Simulation summary

Within BEEF-vdW, Al3SbTe2 (I4/mmm) (remark: doubtful: it includes the strain energy of another functional's geometry) is found to have a ΔEf of -0.09 eV per atom.

orthorhombic Rb2Pt3Se2S2 (Cmmm, #65) ((2+2) SL) was studied in DFT (r2SCAN), where its ΔEf equals -0.83 eV per atom.

Within DFT-PBEsol, monoclinic IrCo4 (C2/m, #12) is found to have a ΔEf of 0.06 eV per atom.

Within PET-MAD-S 1.6 (machine-learned potential), AuGaS2 (I-42d) is found to have a ΔEf of -0.46 eV per atom.

YCu3P2 (P-3m1) was studied in PET-MAD-S 1.6 (machine-learned potential), where its ΔEf equals -0.67 eV per atom.

Within hybrid DFT (HSE06), tetragonal CaCoRuSiGe (P4mm, #99) ((1+1) SL) (remark: doubtful: it includes the strain energy of another functional's geometry) is found to have a ΔEf of -0.49 eV per atom.

As measured, PdGa (P213) has a formation enthalpy of -143.2 kJ/mol (powder, direct synthesis calorimetry). cubic PdGa (Pm-3m, #221) was studied in rev-vdW-DF2, where its ΔEf equals -0.55 eV per atom.

Within PET-MAD-S 1.6 (machine-learned potential), orthorhombic BaSrMgZnN (Pmmm, #47) ((3+3) SL) is found to have a ΔEf of -0.40 eV per atom.

Within PET-OMAD-S (machine-learned potential), tetragonal Y6Ru4ZnCd (P4/mmm, #123) ((2+2) SL) is found to have a ΔEf of -0.35 eV per atom.

rhombohedral Hf3Nb3Sn2 (R32, #155) ((1+1) SL) was studied in PET-OMat-S (machine-learned potential), where its ΔEf equals -0.19 eV per atom.

LaYMnRh2 (Pmmm) (1 + 1 superlattice) was studied in BEEF-vdW (remark: doubtful: it includes the strain energy of another functional's geometry), where its ΔEf equals -0.57 eV per atom.

FrCdAs (P-6m2) was studied in PET-MAD-S 1.6 (machine-learned potential), where its ΔEf equals -0.48 eV per atom.

Within hybrid DFT (HSE06), monoclinic CoNiAlSi2 (P2/m, #10) ((1+1) SL) (remark: doubtful: it includes the strain energy of another functional's geometry) is found to have a ΔEf of -0.45 eV per atom.

HgSbAs (R3m) was studied in PET-OMAD-S (machine-learned potential), where its ΔEf equals 0.06 eV per atom.

Within DFT-PBEsol, orthorhombic YCo2Si (Cmcm, #63) is found to have a ΔEf of -0.65 eV per atom.

tetragonal SrRhNiBiSb (P4/nmm, #129) ((1+1) SL) was studied in AM05 (remark: doubtful: it includes the strain energy of another functional's geometry), where its ΔEf equals -0.46 eV per atom.